compound  space group  method  result  observed
Ba2AgP  R-3m  r²SCAN+rVV10  energy of formation -0.76 eV/atom  -
ScAs2S2  R-3m  rev-vdW-DF2  energy of formation -0.95 eV/atom  -
chromium oxide Cr2O5  C2/c  DFT-r2SCAN  net moment 0.29 μB/atom  -
LiMnScTi3O8  R3m  DFT-r2SCAN  energy of formation -3.07 eV/atom  -
NaSc(SeO3)2  P-3  DFT-HSE06  calculated least direct gap 5.57 eV; calculated band gap with spin-orbit coupling 5.49 eV  NaSc(SeO3)2 (Pnma): optical gap = 5.5 eV (298 K, UV-vis diffuse reflectance)
LiGe3N4  Pbca  r²SCAN+rVV10  shear modulus 87 GPa; Young's modulus 213 GPa  -
CaYCu2Sn2  P3m1  DFT-r2SCAN  density 6.14 g/cm³; energy above competing phases 22 meV/atom; cohesive energy 3.99 eV/atom; states at Fermi level 0.34 per eV per atom  -
Cs3LuHf2Ge3TeO16  Cm  r²SCANh  net moment 0.00 μB/atom  -